Within PBE, orthorhombic GeSc2SeTe3 (Imm2) is found to have a volume per atom of 28.1 A^3/atom.
orthorhombic Zn4SSe2Te (Pmm2) was studied in Stillinger-Weber (force field), where its Hill-averaged shear modulus GH equals 32.60 GPa and its Young's modulus E in the Hill approximation equals 86.18 GPa.
monoclinic Ga2O3 was studied in MACE-MPA-0 (machine-learned potential), where its volume per atom equals 10.9 A^3/atom. Experiment gives it a volume of 10.44 Å³/atom (273 K, diffraction).
Within PBE0@PBE, tetragonal Zn3SiO5 (P4/nmm) is found to have a calculated electronic band gap of 4.19 eV.